Calculated properties

[PBEsol] tantalum phosphide (P-6m2) (remark: without LO-TO splitting): highest phonon wavenumber at q = 0 (without LO–TO splitting) = 367 cm^-1; vs experiment: TaP (non-centrosymmetric body-centred tetragonal (NbAs type), I41md): highest zone-centre phonon 410.9 cm⁻¹ (single crystal, 300 K, polarized micro-Raman)